DFT results

[LAK] cubic perovskite BaZrO3: a-axis length = 4.240 Å; vs measured: a = 4.181 Å (cubic perovskite)
[PBE] cubic perovskite KNiF3: mean atomic volume = 13 Å³/atom
[PBEsol] tetragonal KO2 in I4/mmm: a-axis length = 3.856 Å, c-axis length = 6.594 Å; vs measured: a = 5.72 Å (C11a type, tetragonal, face-centred tetragonal cell setting)
[r²SCAN+rVV10] Ba3Cr2O8 in R-3m: Cr spin magnetic moment ms = 0.74 μ_B
[PBE] zircon-type HoVO4: polycrystalline shear modulus G = 50.9 GPa, orientation-averaged Young's modulus = 135 GPa, isotropic Poisson's ratio = 0.328, elastic constant C11 = 235 GPa, elastic constant C12 = 46.4 GPa, elastic constant C13 = 84.1 GPa; vs measured: C11 246.4 GPa
[G0W0@PBE] P2Se5 in P21/c, based on the r²SCAN-rVV10 crystal structure: calculated VBM–CBM gap = 2.1 eV
[PBE+D3] NbAu2 in P6/mmm: formation energy per atom = -0.2 eV atom⁻¹
[B3LYP] defect chalcopyrite HgIn2Se4: formation energy per atom = -0.6 eV atom⁻¹
[PBE] CsBiGeS4 in P21/c: calculated direct gap Eg^dir = 2.08 eV
[PBE] fluorapatite (Ca5(PO4)3F): calculated VBM–CBM gap = 5.5 eV
[optB88-vdW] inverse spinel NiFe2O4 in Imma (remark: in the model cell's axes, which needn't be the real crystal's): elastic constant C11 = 263 GPa, elastic constant C12 = 122 GPa, elastic constant C13 = 136 GPa, elastic constant C33 = 248 GPa, elastic constant C44 = 65.8 GPa, elastic constant C66 = 51.9 GPa
[r²SCAN+D4] Ta4AlC3 MAX phase: a-axis length = 3.084 Å, c-axis length = 24.576 Å; vs measured: a = 3.09, c = 23.7 Å (β)
[BEEF-vdW, with its ensemble's spread] NiB in Cmcm: formation energy per atom = -0.2 eV atom⁻¹; vs measured: formation enthalpy -46.4 kJ/mol (orthorhombic, 298 K)
[r²SCANh] rhombohedral perovskite LaAlO3: bulk modulus = 206 GPa; vs measured: bulk modulus 190 GPa
[optB88-vdW] dwornikite (NiSO4·H2O) (remark: in its own antiferromagnetic order): net magnetization = 0.0 μ_B/atom
[optB88-vdW] alpha-Fe: net magnetization = 2.2 μ_B/atom; vs measured: saturation moment per atom 2.216 μB (near 0 K)
[HSE06+D3] fluorite-type SrCl2 (remark: without LO-TO splitting): highest phonon wavenumber at q = 0 (without LO–TO splitting) = 191 cm⁻¹
[PBE0] ScCl3 in R-3: formation energy per atom = -2.3 eV atom⁻¹; vs measured: formation enthalpy -220.8 kcal/mol (298 K)
[r2SCAN] Sr2CuO2Br2 in I4/mmm: a-axis length = 3.974 Å, c-axis length = 18.017 Å; vs measured: a = 3.991, c = 17.136 Å (diffraction)
[MS2] rutile CrO2 in P42/mnm: mean atomic volume = 9 Å³/atom; vs measured: volume 9.50 Å³/atom (diffraction)
[r2SCAN] GdAg2 in I4/mmm: a-axis length = 3.747 Å, c-axis length = 9.299 Å; vs measured: a = 3.728, c = 9.296 Å (MoSi2 type, X-ray diffraction)
[optB88-vdW] monoclinic WO3 in P21/c: formation energy per atom = -2.4 eV atom⁻¹; vs measured: formation enthalpy -201.45 kcal/mol (298 K, yellow form)
[PBE] bcc Cr: elastic constant C33 = 437 GPa, elastic constant C44 = 97.6 GPa, elastic constant C66 = 97.6 GPa; vs measured: C44 100 GPa (bcc)
[revPBE+D3] Na3Li(SO4)2·6H2O in R3c: a-axis length = 8.439 Å, c-axis length = 30.243 Å; vs measured: a = 8.44, c = 30.19 Å
[BLYP] filled skutterudite LaFe4Sb12: longitudinal sound speed = 4.27 km s⁻¹, vT = 2.57 km s⁻¹, characteristic Debye temperature Θ = 290 K; vs measured: longitudinal speed of sound 4.6 km/s (skutterudite, 298 K, 99% dense), transverse speed of sound 2.71 km/s (skutterudite, 298 K, 99% dense), Debye temperature 305 K
[r²SCAN+D3] AuCl3 in P21/c: a-axis length = 6.493 Å, b = 10.987 Å, c-axis length = 6.370 Å, lattice parameter β = 112.90 deg; vs measured: a = 6.57, b = 11.04, c = 6.44 Å (X-ray cell quoted from Acta Cryst. 11, on the paper's own axes)
[B3LYP] chalcopyrite CuInSe2 in I-42d: bulk modulus = 49 GPa; vs measured: bulk modulus 72 GPa (X-ray diffraction in a diamond anvil cell)
[MS2] NaV2O4 in C2/c (remark: in its own antiferromagnetic order): net magnetization = 0.0 μ_B/atom
[revPBE] YCd4O(BO3)3 in Cm: mean atomic volume = 13 Å³/atom; vs measured: volume 11.94 Å³/atom (293 K, diffraction)
[r²SCAN0] Gd3Ga5O12 garnet: calculated VBM–CBM gap = 6.5 eV; vs measured: band gap 5.7 eV (garnet, 298 K)
[rev-vdW-DF2] SmAlO3 in Pnma: formation energy per atom = -3.5 eV atom⁻¹; vs measured: formation enthalpy -1790 kJ/mol, or -3.7104 eV/atom (perovskite, 298 K)
[HSE06+D3] ilmenite-type CoTiO3 (remark: D3 may have made this false; without LO-TO splitting): highest phonon wavenumber at q = 0 (without LO–TO splitting) = 728 cm⁻¹; vs measured: highest zone-centre phonon 693 cm⁻¹ (ilmenite, single crystal, 300 K, polarized Raman scattering)